Calculated properties

GGA-PBEsol run on (0001)-oriented hexagonal Cu3In surface (P6_3/mmc), film thickness 10.7 Å finished: DOS within ~0.2 eV of EF = 0.356 states/eV per atom
HSE06 hybrid DFT run on (001)-oriented orthorhombic MoCo2 surface (Cmcm), film thickness 10.2 Å finished: DOS within ~0.2 eV of EF = 0.464 states/eV per atom, DOS spin polarization near EF = 0.11 %, highest spin moment of any atom = 1.932 μB
GGA-PBEsol run on (100)-oriented tetragonal YRu2GeSi surface (I4mm), film thickness 6.2 Å finished: DOS within ~0.2 eV of EF = 0.695 states/eV per atom
BEEF-vdW run on (100)-oriented monoclinic NiZn13 surface (C2/m), film thickness 10.4 Å finished: DOS within ~0.2 eV of EF = 0.297 states/eV per atom
DFT-LDA run on monoclinic Nb2WS4Se2 (Cm) finished: DOS within ~0.2 eV of EF = 0.651 states/eV per atom
HSE06 hybrid DFT run on tetragonal Ag3Cu7 (P4/mmm) finished: DOS within ~0.2 eV of EF = 0.249 states/eV per atom
r2SCAN meta-GGA run on (11-20)-oriented trigonal RuNi surface (P3m1), film thickness 5.3 Å finished: DOS within ~0.2 eV of EF = 1.221 states/eV per atom, DOS spin polarization near EF = -21.89 %, highest spin moment of any atom = 1.760 μB
HISS+SOC run on (11-20)-oriented trigonal PtCu2Al2 surface (P3m1), film thickness 4.1 Å (remark: doubtful) finished: DOS within ~0.2 eV of EF = 0.458 states/eV per atom
BEEF-vdW run on (010)-oriented monoclinic Ti3MoC4 surface (C2/m), film thickness 7.6 Å finished: DOS within ~0.2 eV of EF = 0.379 states/eV per atom
r2SCAN meta-GGA run on (10-10)-oriented hexagonal Mn3Ni surface (P6_3/mmc), film thickness 8.5 Å finished: DOS within ~0.2 eV of EF = 0.876 states/eV per atom
r2SCAN+D3(BJ) run on (100)-oriented orthorhombic Mg5Sb surface (Cmmm), film thickness 8.9 Å (remark: doubtful: the k-mesh, or the interpolation on it, may be too coarse) finished: DOS within ~0.2 eV of EF = 0.388 states/eV per atom
r2SCAN+D3(BJ) run on (100)-oriented tetragonal YVGe surface (P4/nmm), film thickness 9.6 Å (remark: doubtful) finished: DOS within ~0.2 eV of EF = 0.684 states/eV per atom, DOS spin polarization near EF = -7.59 %, highest spin moment of any atom = 2.021 μB
GGA-PBEsol run on (100)-oriented tetragonal PtCu2Al surface (I-4m2), film thickness 3.7 Å (remark: doubtful) finished: DOS within ~0.2 eV of EF = 0.431 states/eV per atom
r2SCAN meta-GGA run on Pt2ZnGa2 (P4/mbm), (100) surface, 3.5 Å film finished: DOS within ~0.2 eV of EF = 0.607 states/eV per atom
vdW-DF-cx run on orthorhombic Mo2RhNi (Pmmm) finished: DOS within ~0.2 eV of EF = 0.798 states/eV per atom, mean Fermi velocity ⟨vF⟩ = 3.482 10⁵ m/s
BEEF-vdW run on (110)-oriented tetragonal In2SbSe surface (P4/mmm), film thickness 14.8 Å finished: DOS within ~0.2 eV of EF = 0.293 states/eV per atom
r2SCAN meta-GGA run on (110)-oriented monoclinic Pd8AuSn2 surface (C2/m), film thickness 7.8 Å finished: DOS within ~0.2 eV of EF = 0.434 states/eV per atom
GGA-PBEsol run on (010)-oriented orthorhombic Hf2N surface (Pnnm), film thickness 5.4 Å finished: DOS within ~0.2 eV of EF = 1.224 states/eV per atom
r2SCAN+SOC run on (110)-oriented cubic HfRu2Ge surface (Fm-3m), film thickness 4.4 Å finished: DOS within ~0.2 eV of EF = 0.649 states/eV per atom
BEEF-vdW run on tetragonal UCu2Ge2 (I4/mmm) finished: DOS within ~0.2 eV of EF = 0.958 states/eV per atom, DOS spin polarization near EF = 76.49 %, highest spin moment of any atom = 2.407 μB; vs measured: ordered moment = 1.6 μB (ThCr2Si2 type, for U)
rVV10 run on monoclinic Ta2Te2Se (C2/m), nanosheet, 1 ML finished: DOS within ~0.2 eV of EF = 0.468 states/eV per atom
N12 run on rhombohedral CoNi (R-3m) finished: DOS within ~0.2 eV of EF = 1.190 states/eV per atom, mean Fermi velocity ⟨vF⟩ = 2.817 10⁵ m/s, DOS spin polarization near EF = -74.62 %, highest spin moment of any atom = 1.580 μB; vs measured: CoNi (alloy, Fm-3m): ordered moment = 1.8 μB (for Co, neutron diffuse scattering)
r2SCAN meta-GGA run on CaY3, (0001) film, about 11 Å thick ({0001} on the underlying hexagonal axes) finished: DOS within ~0.2 eV of EF = 2.543 states/eV per atom
DFT-LDA run on TiPt2, thin (010)-oriented layer, slab thickness of about 8 Å finished: DOS within ~0.2 eV of EF = 1.137 states/eV per atom